According to optB86b-vdW, the Mg_Si defect in B27 TiSi (12.5% Mg) has a density of states within about 0.4 eV of the Fermi level of 0.565 states/eV per atom. At the LDA level, the (11-20) surface of RbCdIrCl6 (space group No. 149) (6.5 Å film) (remark: doubtful: it includes the strain energy of another functional's geometry) shows a surface energy of 0.45 J/m2. According to mTASK, YWC2 (space group No. 62) has a computed band gap of 0.00 eV. According to LDA, the Cd_In defect in Zr2InSn (space group No. 123) (1 in 8) has a density of states within about 0.4 eV of the Fermi level of 0.601 states/eV per atom. As measured, LiGdO2 (Pnma) has a = 11.34, b = 3.448, c = 5.326 Å (diffraction, on the paper's own axes). At the GGA-PBEsol level, LiGdO2 (space group No. 62) shows a lattice constant a of 11.28 Å, a lattice constant b of 3.407 Å, a lattice constant c of 5.293 Å, a density of 6.404 g/cm³, a mean distance to the nearest neighbour of 1.989 Å and a shortest distance between two atoms of 1.901 Å. At the r²SCAN level, the (100) surface of NbCuAl (space group No. 107) (4.3 Å film) shows a work function of 4.01 eV. At the HISS level, the (010) surface of Mg2La3Au3Sn (space group No. 38) (13.1 Å film) shows a density of states within about 0.2 eV of the Fermi level of 0.654 states/eV per atom. At the HSE06+D3(BJ) level, the V_S^{×} defect (site 4 of 4) in Hf2ZrTaS8 (space group No. 10) (24-atom cell) shows a density of states within about 0.4 eV of the Fermi level of 0.077 states/eV per atom.